Formula	Space group	Functional	Remark	Volume per atom [Å³/atom]	experimental value
indium gallium aluminum phosphide In2Ga2AlP5	R3m, No. 160	DFT-PBEsol	-	22	-
rutile VO2	P42/mnm	DFT-PBEsol	doubtful	10	volume 9.77 Å³/atom (diffraction)
MgZnSnGeO6	R3, No. 146	MACE-MPA-0 (machine-learned potential)	-	11	-
Zn4SeS3	P-43m, No. 215	Stillinger-Weber (force field)	-	21	-
Ta3MoCo2	Fmm2	EAM (force field)	-	15	-
ZnCdO2	P4/mmm	PBEsol+D4	-	11	-
LaLuO3	P21/m	DFT-PBE	-	15	-
indium gallium selenide In3GaSe4	Cm, No. 8	CHGNet 0.3.0+D3(BJ) (machine-learned potential)	-	28	-
Pt2Pd2AlZn3 intermetallic	Fmm2, No. 42	DFT-PBEsol	-	14	-
Ge3Si11C2	Cm	GFN1-xTB (tight binding)	-	19	-
monoclinic hafnium(IV) oxide	-	DFT-PBEsol	-	11	volume 11.53 Å³/atom (diffraction)
magnesium mercury cadmium telluride MgHgCd2Te4	I-4, No. 82	MACE-MPA-0 (machine-learned potential)	-	36	-